Computed values

| formula | space group | system | measured | method | result |
|---|---|---|---|---|---|
| NaTi4W18Bi4 | P4/mmm | - | - | DFT-r2SCAN | density 14.17 g/cm3; energy above the convex hull of competing phases 66 meV per atom; E_coh 6.44 eV atom⁻¹; D(EF) 0.40 per eV per atom |
| Mg3Sc2GeS4 | C2/m | - | - | DFT-HSE06 | calculated lowest direct bandgap 0.75 eV; bandgap calculated with spin–orbit coupling (SOC) 0.74 eV |
| orthorhombic AgMg2GaSe4 | Pmn21 | - | - | derived from HSE06, and from the study of doping limits (r²SCAN, against HSE06's band edges) | energy difference between the n-type and p-type doping limits 1.28 eV |
| orthorhombic NaLaHf2O6 | Pmn21 | - | - | DFT-r2SCAN | V/N 13.2 Å³ per atom |
| rhombohedral KSbTe2 | R-3m | - | - | DFT-r2SCAN | magnetic moment 0.00 μB per atom |
| tetragonal BaFeSb2 | I4/mmm | - | - | DFT-r2SCAN | V/N 29.6 Å³ per atom |
| L10 NiPt(101) surface | P4/mmm | slab: large | - | DFT-r2SCAN | DFT-r2SCAN adsorption energy of atomic fluorine -0.21 eV |
| tetragonal Fe5Ge4 | I4/m | - | - | DFT-r2SCAN | formation enthalpy 0.08 eV atom⁻¹ |
| hexagonal AuMoN2 | P63/mmc | - | - | DFT-PBEsol | bulk modulus 252 GPa |
| Ag7Al2 | P-3m1 | - | - | DFT-r2SCAN | formation enthalpy -0.01 eV atom⁻¹ |
| triclinic Al31VTe18S30(010) surface | P1 | - | - | DFT-r2SCAN | ΔE_ads of undissociated NH3 at the r²SCAN level -1.92 eV |
| orthorhombic Mo2ReIr3 | Pmma | - | - | DFT-r2SCAN | V/N 14.6 Å³ per atom |
| monoclinic K4LiCuAs2 | C2/m | - | - | the study of doping limits (r²SCAN, against HSE06's band edges) | n-type doping limit (E_CBM − EF) -0.21 eV |
| Hf2OsSi2 | P4/mbm | - | - | DFT-r2SCAN | modulus of rigidity (G) 101 GPa; Young's modulus E 259 GPa |
| trigonal Hf3Ti4TlPbB12 | P3m1 | - | - | DFT-r2SCAN | formation enthalpy -0.90 eV atom⁻¹ |
| orthorhombic Ti7Sn3O20 | Cmmm | - | - | the study of doping limits (r²SCAN, against HSE06's band edges) | n-type doping limit (E_CBM − EF) 0.01 eV; p-type doping limit relative to the valence band maximum 1.38 eV |
| monoclinic Ba2SrMoO6 | P21/c | - | - | DFT-r2SCAN | calculated band gap 2.64 eV |
| tetragonal Lu2O(CO3)2(101) surface | P42/m | - | - | r²SCAN+rVV10 | surface formation energy 0.61 J/m² |
| trigonal La6GaTe5 | P-3m1 | - | - | r²SCAN+D4 | V/N 33.6 Å³ per atom |
| rhombohedral Li2TaVO6 | R3 | - | - | DFT-HSE06 | calculated lowest direct bandgap 3.98 eV; bandgap calculated with spin–orbit coupling (SOC) 3.85 eV |
| tetragonal plumbous oxide | P4/nmm | - | smallest direct gap 2.84 eV (300 K, optical absorption), density 9.3 g/cm³ (litharge (tetragonal)) | DFT-HSE06 | calculated lowest direct bandgap 2.81 eV; density 8.30 g/cm3 |
| tetragonal hafnium silicon selenide | P4/nmm | - | - | DFT-r2SCAN | modulus of rigidity (G) 44 GPa; Young's modulus E 103 GPa |
| orthorhombic Y6Ni2Sn | Immm | - | - | DFT-r2SCAN | formation enthalpy -0.40 eV atom⁻¹ |
| trigonal Mn5MoO13 | P-3 | - | - | r²SCAN+U+rVV10 | density 4.08 g/cm3; energy above the convex hull of competing phases 167 meV per atom |